Simulation summary

W2Mo2Se7Te (Pm) by PBE+D3(BJ) → heat of formation -0.55 eV atom⁻¹
Ir3NiGeSi3 (Pm) by r²SCAN → heat of formation -0.59 eV atom⁻¹
Na4PNCl2 (P3m1) by PBE+D3 (remark: doubtful: it includes the strain energy of another functional's geometry) → heat of formation -1.03 eV atom⁻¹
Fe2SbTe (P-6m2) by DFT-LDA (remark: doubtful: it includes the strain energy of another functional's geometry) → heat of formation -0.02 eV atom⁻¹
SiGe5Sb8 (Pm) by DFT-LDA → heat of formation 0.29 eV atom⁻¹
SnGeS2Te2 (Pm) by rVV10 (remark: doubtful: it includes the strain energy of another functional's geometry) → heat of formation -0.13 eV atom⁻¹
CuBiS2 (R3m) by AM05 → heat of formation -0.05 eV atom⁻¹; vs observed: CuBiS2 (Pnma): formation enthalpy -138.2 kJ/mol (298 K, EMF)
SrHF (F-43m) by SevenNet-l3i5 (machine-learned potential) → heat of formation -2.26 eV atom⁻¹
PbSi9 (I-4m2) by GGA-PBEsol → heat of formation 0.14 eV atom⁻¹
Hg2TeO3 (Pma2) by rVV10 → heat of formation -0.67 eV atom⁻¹
Ge3Si (P-6m2) by r²SCAN (remark: doubtful: it includes the strain energy of another functional's geometry) → heat of formation 0.02 eV atom⁻¹
D022 Mn3Ga (I4/mmm) by r²SCAN (remark: doubtful: it includes the strain energy of another functional's geometry) → heat of formation -0.15 eV atom⁻¹
GaAlNSb (P3m1) by GGA-PBE → heat of formation -0.06 eV atom⁻¹
SbB5N6 (P3m1) by r2SCAN+D3(BJ)-ATM+SOC → heat of formation -0.59 eV atom⁻¹
AgLiSO4 (P63) by MACE-MPA-0 (machine-learned potential) → heat of formation -1.49 eV atom⁻¹
MnFe2Pt (P-6m2) by WC (remark: doubtful) → heat of formation 0.04 eV atom⁻¹
MgWO4 (Cmcm) by GGA-PBEsol → heat of formation -2.43 eV atom⁻¹; vs observed: MgWO4 (P2/c): formation enthalpy -1517 kJ/mol, or -2.621 eV/atom (298 K, Kubaschewski's thermochemical tables)
GeHf3O8 (Cmmm) by rSCAN (remark: doubtful: it includes the strain energy of another functional's geometry) → heat of formation -3.24 eV atom⁻¹
Na2CuClBr2 (P3m1) by DFT-LDA (remark: doubtful: it includes the strain energy of another functional's geometry) → heat of formation -1.30 eV atom⁻¹
EuCa (P4/mmm) by SevenNet-0 (machine-learned potential) (remark: not the ground state) → heat of formation -0.01 eV atom⁻¹
BaCaZr2O6 (P4/mmm) by GGA-PBEsol → heat of formation -3.30 eV atom⁻¹
Ti4Co7Ge3Si3 (R3m) by GGA-PBEsol → heat of formation -0.71 eV atom⁻¹
Ca3Ru2 (P4132) by SevenNet-l3i5 (machine-learned potential) → heat of formation 0.32 eV atom⁻¹
gahnite (ZnAl2O4) by r2SCAN+D3(BJ) → heat of formation -2.98 eV atom⁻¹; vs observed: formation enthalpy -493.6 kcal/mol (gahnite, 298 K)